barium silver antimonide (BaAg₂Sb₂) (space group P4/nmm), (110) surface, 9.5 Å thick by PBEsol+D3(BJ) => density of states within about 0.2 eV of the Fermi level 0.466 states/eV per atom
Zr-Au-Ga compound ZrAuGa (space group P-6m2), (11-20) surface, 4.3 Å thick by HISS => work function 4.3 eV
CaCuO2 (space group P4/mmm), Rh substituting for Cu, 1 in 8 by DFT (r2SCAN) => largest spin moment on one atom 0.714 μB
Mg-Rh-Pd-Zn compound MgRhPdZn (space group F-43m), (110) surface, 4.3 Å thick by PET-OMAD-S (machine-learned potential) => surface energy 1.5 J/m2
CaMn2NP (space group Cmcm), (100) surface, 7.1 Å film by hybrid DFT (HSE06) (remark: doubtful: it includes the strain energy of another functional's geometry) => surface energy 1.0 J/m2
calcium lead sulfide (CaPb₄S₅) (space group Immm), neutral V_S defect (site 1 of 3), 30-atom host supercell, chemical potentials taken from the elemental phases by SevenNet-l3i5 (machine-learned potential) => formation energy 2.1 eV
fluorite-type platinum dialuminide by vdW-DF3-opt2 => density of states within about 0.4 eV of the Fermi level 0.390 states/eV per atom
aluminum niobate (space group F-43m), neutral V_Al defect, 24-atom supercell by DFT-PBEsol => net spin moment of the cell 3 μB, largest spin moment on one atom 0.499 μB
LiC2HO2 (space group P-1), S substituting for O (site 2 of 2), 1 in 16 by r2SCAN+D3(BJ) (remark: doubtful: the cell isn't fully relaxed) => substitution energy 3.0 eV
barium titanium iron oxide (Ba₂TiFeO₆) (space group Fm-3m), neutral V_Ti defect, 40-atom host supercell, chemical potentials taken from the elemental phases by DFT-PBEsol => formation energy 9.8 eV
pyrite-type GeN₂(001), 7.0 Å thick by hybrid DFT (HSE06) => surface energy 1.9 J/m2
tantalum tungsten sulfide (Ta₂W₃S₁₀) (space group P1), Se_S defect (site 10 of 10), substituted fraction x = 1/20 by r2SCAN+D3(BJ) => lattice constant a 3.243 Å, lattice constant b 6.380 Å, lattice constant c 14.16 Å, mean distance from the doped site to its 3 nearest neighbours 2.527 Å, change in volume per atom 0.842 %
strontium aluminate (space group Ama2) by hybrid DFT (HSE06) => calculated widest gap near the Fermi level 5.564 eV, calculated gap between filled and empty levels 5.564 eV; vs measured: SrAl2O4 (P21): band gap = 6.5 eV
niobium silicide (NbSi) (space group P2₁3), (001) surface, 5.0 Å thick by PBEsol+DMFT => calculated band gap 0.0 eV
Ni-Au-In compound NiAu₅In₄ (space group C2/m) by DFT-PBEsol => lowest optical phonon at the zone centre (negative if imaginary) 33.71 cm⁻¹
strontium trisulfide(100) (space group Aea2), 10.1 Å thick by optB88-vdW => surface energy 0.5 J/m2
CdZn5Se3Te3 (space group Cm), Li substituting for Zn (site 3 of 5), 1 in 15 by DFT (r2SCAN) => lattice constant a 15.72 Å, lattice constant b 4.202 Å, lattice constant c 10.01 Å, mean distance from the doped site to its 4 nearest neighbours 2.579 Å, change in volume per atom -0.043 %
TaWS₂Se₂ (space group Cm), nanosheet, 1 layer thick by DFT (LDA) (remark: doubtful: it includes the strain energy of another functional's geometry) => formation energy -0.8 eV/atom
Fe-Co-Pt-Ni compound Fe₂Co₂PtNi (space group P-3m1), (10-10) surface, 3.5 Å thick by HSEsol => net magnetic moment 2.0 μB/atom
Mn-V-Fe-Al compound Mn₈V₃FeAl₄ (space group Pm-3m) by PET-OMat-S (machine-learned potential) => transverse speed of sound in a polycrystal 3.886 km/s, elastic Debye temperature 555.8 K
Ir2Si (space group Pnma), (010) surface, 8.0 Å film by DFT (r2SCAN) => surface energy 2.4 J/m2
magnesium palladium telluride (MgPd₅Te) (space group P4/mmm) by r2SCAN+SOC => density of states within about 0.4 eV of the Fermi level 0.289 states/eV per atom
Ba-Sr-Ir-Ga compound BaSrIrGa (space group R3m), (11-20) surface, 4.3 Å thick by DFT (r2SCAN) => mean distance to the nearest neighbour 2.698 Å, distance between the film's outermost nuclei 2.980 Å, shortest distance between two atoms 2.406 Å
GaAl4P4As (space group Cm), (010) surface, 5.8 Å film by DFT-PBEsol => ionization energy 5.5 eV
HfZr₂Se₃Te₃ (space group P3m1), neutral V_Zr defect (next to 3 Se and 3 Te), 36-atom host supercell, chemical potentials taken from the elemental phases by HSE06+D3(BJ) (remark: doubtful: it includes the strain energy of another functional's geometry) => formation energy 5.7 eV
Ca4Ag2AuBi (space group R-3m) by DFT (LDA) => calculated band gap 0.0 eV
calcium copper oxide (CaCu₂O₃) (space group Pmmn), N_O defect (4-fold site), substituted fraction x = 1/24 by DFT (LDA) => density of states within about 0.4 eV of the Fermi level 0.285 states/eV per atom
zirconium titanium nitride (ZrTi₆N₇) (space group I4/mmm), Cl_N defect (site 1 of 4), Cl doping level: 14.3% by optB88-vdW => density of states within about 0.4 eV of the Fermi level 0.469 states/eV per atom
magnesium silver fluoride (MgAgF₄) (space group P2₁/c), neutral Oᵢ defect, 24-atom supercell by DFT-PBEsol => largest shift of a host atom 1.167 Å
Ta4CoAl (space group P4/mcc), (101) surface, 7.8 Å film by DFT (r2SCAN) => work function 4.3 eV
Mg₃ZrTa₂Zn₃Sn₃ (space group P-1) by PET-MAD-S 1.6 (machine-learned potential) => volume 19 Å³/atom
strontium gold tin selenide (SrAu₂SnSe₄) (space group I222) by DFT-PBEsol (remark: without LO-TO splitting) => highest zone-center phonon frequency 228 cm-1